{"compound": "delafossite CuRhO2", "system": "-1.5% equibiaxial strain in (0001)", "method": "DFT (PBEsol)", "computed smallest direct gap [eV]": 0.906}
{"compound": "wurtzite MgTe", "space_group": "P63mc", "system": "at 3 GPa", "method": "DFT-LDA", "computed smallest direct gap [eV]": 2.473, "lab value": "MgTe (β, wurtzite, P63mc) at ambient pressure: band gap = 3.49 eV (direct)"}
{"compound": "fergusonite LaNbO4", "space_group": "C2/c", "system": "+1% equibiaxial strain in (010)", "method": "HSE06@PBE", "computed smallest direct gap [eV]": 5.788, "lab value": "LaNbO4 (C2/c): optical gap = 4.35 eV (from a fit that allows for excitons, at an unstated temperature, by diffuse reflectance, on a powder)"}
{"compound": "SnSiO4", "space_group": "I-4", "system": "-0.5% biaxial strain in the (110) plane", "method": "HSE06@PBE", "computed smallest direct gap [eV]": 5.364}
{"compound": "RbKH4N2", "space_group": "Pm", "method": "GW (G₀W₀@PBEsol)", "computed smallest direct gap [eV]": 4.574}
{"compound": "Cu2InScO4", "space_group": "P-3m1", "method": "HSE06 hybrid DFT", "computed smallest direct gap [eV]": 2.710}
{"compound": "HfZrO4", "space_group": "P21/m", "system": "-2% equibiaxial strain in (001)", "method": "HSE06@PBE", "computed smallest direct gap [eV]": 6.224}
{"compound": "HfZrGe2O8", "space_group": "Amm2", "method": "HSE06 hybrid DFT", "computed smallest direct gap [eV]": 2.631}
{"compound": "Ge5Si", "space_group": "P3m1", "system": "under 1.5 GPa pressure", "method": "DFT (PBE)", "computed smallest direct gap [eV]": 0.178}
{"compound": "InGa2B2P5", "space_group": "I-4m2", "system": "+1% equibiaxial strain in (001)", "method": "rev-vdW-DF2", "computed smallest direct gap [eV]": 0.454}
{"compound": "HfSiC2", "space_group": "P63mc", "method": "HSE03", "computed smallest direct gap [eV]": 1.621}
{"compound": "CaIrO3-type Ga2O3", "method": "DFT (PBE)", "computed smallest direct gap [eV]": 1.256, "lab value": "Ga2O3 (β, C2/m): smallest direct gap = 4.9 eV (ARPES)"}
{"compound": "AlBP2", "space_group": "P3m1", "method": "HSE06@PBE", "computed smallest direct gap [eV]": 2.038}
{"compound": "rutile-type ZrO2", "space_group": "P42/mnm", "system": "-1.5% equibiaxial strain in (001)", "method": "MS2", "computed smallest direct gap [eV]": 4.032, "lab value": "unstrained ZrO2 (monoclinic, P21/c): smallest direct gap = 5.3 eV (electron energy loss spectroscopy)"}
{"compound": "PbCl2", "system": "2D sheet, uniaxially strained by +1% along a shortest lattice vector, transverse dimensions unchanged", "method": "PW91", "computed smallest direct gap [eV]": 3.692}
{"compound": "ZnSnO2", "space_group": "P4/nmm", "system": "under 4 GPa pressure", "method": "DFT-LDA", "computed smallest direct gap [eV]": 1.109}
{"compound": "cubic perovskite AgMgF3", "method": "HSE06@PBE", "computed smallest direct gap [eV]": 4.764}
{"compound": "rock-salt BaTe", "space_group": "Fm-3m", "method": "r2SCAN meta-GGA", "computed smallest direct gap [eV]": 2.363}
{"compound": "InGaSe2", "space_group": "Pm", "method": "PBE+D3(BJ)", "computed smallest direct gap [eV]": 0.431}
{"compound": "hexagonal diamond Si", "space_group": "P63/mmc", "system": "-0.5% strain applied along the [1-100] axis", "method": "GLLB-SC", "computed smallest direct gap [eV]": 1.538, "lab value": "unstrained Si (Fd-3m): smallest direct gap = 3.4 eV (298 K, at Γ)"}
{"compound": "SnF2", "space_group": "P42/mnm", "method": "r2SCAN meta-GGA", "computed smallest direct gap [eV]": 2.928}
{"compound": "Si2P2O", "space_group": "Cmc21", "system": "(001) biaxial strain, ε_∥ = +2%, ε_⊥ = 0", "method": "DFT (PBE)", "computed smallest direct gap [eV]": 1.880}
{"compound": "WZ AlAs", "system": "-1.2% strain applied along the [11-20] axis", "method": "HSE06@PBE", "computed smallest direct gap [eV]": 2.496, "lab value": "unstrained AlAs (zincblende, F-43m): smallest direct gap = 3.14 eV (300 K, transmission)"}
{"compound": "WMoS4", "space_group": "P-6m2", "method": "HSEsol", "computed smallest direct gap [eV]": 2.079, "lab value": "WMoS4 (alloy, P63/mmc): smallest direct gap = 1.85 eV (photoluminescence)"}